Crystal & Symmetry & Theory & Directionally averaged lattice thermal conductivity κ$_L$ at room temperature [W/(m·K)] & Lattice thermal conductivity κ$_⊥$ (normal to c) at room temperature [W/(m·K)] & c-axis component of the lattice thermal conductivity tensor at room temperature [W/(m·K)] & Average κ$_L$ at room temperature (isotopically pure) [W/(m·K)] & measured \\
\hline
4H-stannic sulfide & P6$_3$mc & PET-MAD-S 1.6+D3(BJ) (machine-learned potential) & 9.165 & 13.09 & 1.320 & 9.373 & SnS2 (P-3m1): thermal conductivity = 3.45 W/(m K) (nanostructure, 16 nm, in the basal plane, 295 K, microfabricated thermoelectric measurement platform) \\